K2O4U [I4/mmm]
functional: r²SCAN
calculated bandgap: 2.23 eV

AgV [P4/nmm]
functional: GGA-PBEsol
remark: doubtful
⟨v_F⟩: 3.336 10⁵ m/s

Co2PdPt5 [I4/mmm], -1.2% uniaxial strain along [001]
functional: GGA-PBEsol
cell volume per atom: 13.9 Å³ per atom

BaSr2Y [P4/mmm]
functional: GGA-PBEsol
direction-averaged ρλ: 30.12 10⁻¹⁶ Ω m²
product of resistivity and electron mean free path in the ab plane: 25.19 10⁻¹⁶ Ω m²
ρλ figure of merit for c-axis transport: 49.47 10⁻¹⁶ Ω m²
ν (Hill average): 0.261
polycrystalline longitudinal sound velocity: 2.726 km/s
polycrystalline transverse sound velocity: 1.552 km/s

Cd2P3SbSi2 [C2]
functional: MACE-MPA-0 (machine-learned potential)
cell volume per atom: 23.8 Å³ per atom

Be3MgSe4 [P-43m]
functional: GGA-PBEsol
hole conductivity effective mass (directional harmonic mean): 0.429 m0
G_Hill: 34.33 GPa
Young's modulus (Voigt–Reuss–Hill average): 88.47 GPa
maximum phonon frequency at Γ (simulation cell): 540.2 1/cm
ΔH_mix relative to MgSe (F-43m) and BeSe (F-43m): 72.98 meV/atom
ν (Hill average): 0.288

HfSe6TaTi [P3m1]
functional: rVV10
calculated bandgap: 0.00 eV

BaSrS2O8 [R-3], at 5 GPa
functional: PET-MAD-S 1.6+D3(BJ) (machine-learned potential)
cell volume per atom: 13.2 Å³ per atom

CuRu2 [P6_3/mmc]
functional: LDA+SOC
density of states N(E) averaged over approximately E_F ± 0.2 eV: 1.164 states/eV per atom

Br2CdCl2K2 [C2/m], (001) biaxial strain, ε = -1.5%
functional: HSE
longest Br–neighbour distance in the first coordination sphere: 2.855 angstrom
out-of-plane strain ε_⊥ for the (001) orientation: 1.423 %

S4Se2Sn3 [C2/m], ε_[010] = -1.5%, uniaxial
functional: HSE06+D3(BJ)
lowest optical-branch frequency at the BZ center (negative for an imaginary mode): 50.90 1/cm

Cu4Sn [I4/m], (001) biaxial strain, ε = +1.6%
functional: HSE
remark: doubtful
E_strained − E_unstrained: 1.733 meV/atom

BeZn2S3 [P3m1]
functional: GGA-PBEsol
effective mass of electrons: 0.22 m0

CSbSc2 [P6_3/mmc]
functional: SCAN
density of states N(E) averaged over approximately E_F ± 0.2 eV: 0.285 states/eV per atom

TiIrRhCd [F-43m]
functional: r²SCAN
ρ: 12.30 g cm⁻³
mean distance to the closest neighbouring atom: 2.713 angstrom
a: 6.265 angstrom
average of the 12 shortest interatomic distances from the Cd site: 2.853 angstrom

Cu2MgSe4Si [I-42m]
functional: HISS
cell volume per atom: 22.0 Å³ per atom
measured: Cu2MgSe4Si (Pmn21): volume 21.98 Å³/atom (293 K, diffraction)

Li4HgN2 [R-3m]
functional: GGA-PBEsol
cell volume per atom: 10.9 Å³ per atom

AlGa3N4 [Pmm2]
functional: r²SCAN
lowest optical-branch frequency at the BZ center (negative for an imaginary mode): 152.8 1/cm
average ε_∞: 5.121
isotropically averaged refractive index n(λ → ∞): 2.263

YRu2Ge2 [I4/mmm]
functional: GGA-PBEsol
lowest optical-branch frequency at the BZ center (negative for an imaginary mode): 113.2 1/cm
phonon-limited in-plane resistivity ρ_ab at room temperature: 27.85 μΩ·cm
e-ph resistivity at room temperature (I ∥ c): 14.07 μΩ·cm
λ_ep: 0.334
mean free path of electrons at room temperature: 6.519 nm

CdGeO4SnZn [Pm], shear strain of +1.5% between the [010] and [001] directions
functional: HSE
calculated min. direct gap: 2.113 eV
E_strained − E_unstrained: 0.179 meV/atom
σ_shear: 0.261 GPa

Al2S2Se [I41md]
functional: GGA-PBEsol
single-crystal elastic constant C33: 49.62 GPa
single-crystal elastic constant C44: 21.13 GPa
maximum phonon frequency at Γ (simulation cell): 498.7 1/cm
ν (Hill average): 0.225
polycrystalline longitudinal sound velocity: 4.492 km/s
polycrystalline transverse sound velocity: 2.678 km/s

GeO4Ti [Cmmm], at a pressure of 5 GPa
functional: GGA-PBEsol
remark: without LO-TO splitting
maximum zone-center phonon frequency (no LO-TO splitting): 825 1/cm

Mg2PdGa3 [Pmm2]
functional: r2SCAN+rVV10
calculated bandgap: 0.00 eV

Al2Pd3Sc [P4/mmm]
functional: HSE
density of states N(E) averaged over approximately E_F ± 0.2 eV: 0.375 states/eV per atom

Ca2N2Sr [P-3m1]
functional: r²SCAN
a: 3.973 angstrom
unit cell dimension c: 6.748 angstrom
ρ: 3.524 g cm⁻³
mean distance to the closest neighbouring atom: 2.481 angstrom

Sr2MoO5 [C2], at 6 GPa
functional: PET-OMAD-S (machine-learned potential)
remark: without LO-TO splitting
maximum zone-center phonon frequency (no LO-TO splitting): 804 1/cm

NbTaC2 [P4mm]
functional: PET-OMAD-S (machine-learned potential)
lowest optical-branch frequency at the BZ center (negative for an imaginary mode): 69.01 1/cm

AuTi4Zn [P4/mmm]
functional: vdW-DF3-opt2
density of states N(E) averaged over approximately E_F ± 0.2 eV: 0.717 states/eV per atom

Cd3HgMg2S3Te3 [P31m]
functional: r2SCAN+SOC
cell volume per atom: 29.4 Å³ per atom

GaBP2 [R3m], +1% biaxial strain in the (10-10) plane
functional: HSE
calculated min. direct gap: 2.009 eV

NbZn3Zr2 [P4/mmm]
functional: SevenNet-l3i5 (machine-learned potential)
maximum phonon frequency at Γ (simulation cell): 219.0 1/cm

Ca2O6ScTa [Fm-3m]
functional: r2SCAN+D3(BJ)-ATM
average ε_∞: 4.303
isotropically averaged refractive index n(λ → ∞): 2.074
birefringence Δn (n_e − n_o): 0.000